crystal & symmetry & case & experimental value & functional & calculated largest gap near E$_{F}$ [eV] & calculated electronic gap between occupied and empty levels [eV] \\
\hline
La2ZnTiO6 & P21/c & Se substituting for O (site 3 of 3), 1 in 24 & undoped La2ZnTiO6 (P21/c): band gap = 3.9 eV (powder, diffuse reflectance) & r2SCAN50 & 7.196 & 7.196 \\